Simulation summary

1. Ta₅Nb₅B₇C₃ (Amm2, No. 38): DFT (PBE) average volume per atom 11 Å^3/atom
2. ScMnCo₄ (F4̄3m, No. 216), double counting: fixed, kelvin: 600: PBEsol+DMFT at 600 K with a fixed double counting, paramagnetic paramagnetic DMFT band gap 0.0 eV, largest long-lived local moment along one axis in paramagnetic DMFT 3.8 μB, largest DMFT instantaneous on-site magnetic moment (z component) 3.88 μB
3. Ag₆Ni₅O₈ (P2/m, No. 10): DFT (r2SCAN) (remark: the magnetic order is undecided) maximum local magnetic moment 1.55 μB, magnetization 0.08 T, magnitude of the spin polarisation P at the Fermi energy 53 %, lowest energy among non-FM spin configurations, referenced to FM -74 meV per magnetic atom
4. CsCrSe₂ (R3̄m, No. 166): r²SCAN+rVV10 maximum local magnetic moment 3.02 μB, magnetization 0.00 T, lowest energy among non-FM spin configurations, referenced to FM -1 meV per magnetic atom
5. Li₁₂LaMg₁₆ (I4̄3m, No. 217): DFT (r2SCAN) D_calc 1.61 g/cm3, cohesive energy 1.72 eV/atom, total DOS at the Fermi energy 0.401 per eV per atom
6. FePS4 (P-42m): r²SCAN+rVV10 maximum local magnetic moment 3.50 μB, magnetization 0.00 T, lowest energy among non-FM spin configurations, referenced to FM -89 meV per magnetic atom
7. UIr2Be2 (I4/mmm): DFT (r2SCAN) magnetization M 0.5 μB/atom
8. La₃NS₃ (Pnma, No. 62), gap: G0W0, wavelength: 589, thickness: 500: DFT (r2SCAN) computed Kane energy parameter of the lowest vertical band-to-band transition 0.00 eV
9. rock-salt KBr (Fm-3m): HSEsol average volume per atom 35 Å^3/atom [experimental value: volume = 35.69 Å³/atom (diffraction)]
10. Li₅HS₂ (P6₃/mmc, No. 194): DFT (PBE) D_calc 1.43 g/cm3, decomposition energy ΔEd (compound minus competing phases) 35 meV atom⁻¹, cohesive energy 3.14 eV/atom
11. RhO(OH) (Cmc2₁, No. 36), without spin polarization: r²SCAN+U+rVV10 D_calc 6.06 g/cm3
12. EuGa₂ (P6/mmm, No. 191): DFT (r2SCAN) average volume per atom 24 Å^3/atom [experimental value: volume = 24.63 Å³/atom (diffraction)]
13. YRe₂ (R3̄m, No. 166): DFT (r2SCAN) D_calc 13.73 g/cm3, decomposition energy ΔEd (compound minus competing phases) 8 meV atom⁻¹, cohesive energy 6.62 eV/atom, total DOS at the Fermi energy 0.66 per eV per atom
14. TiBeSi (Pnma, No. 62): DFT (r2SCAN) average volume per atom 12 Å^3/atom
15. Li₂BeH(NH₂)₃ (P1, No. 1): hybrid DFT (HSE06) heat of formation -0.5 eV/atom
16. TlNiSb2O8 (Immm): DFT (r2SCAN) magnetization M 0.0 μB/atom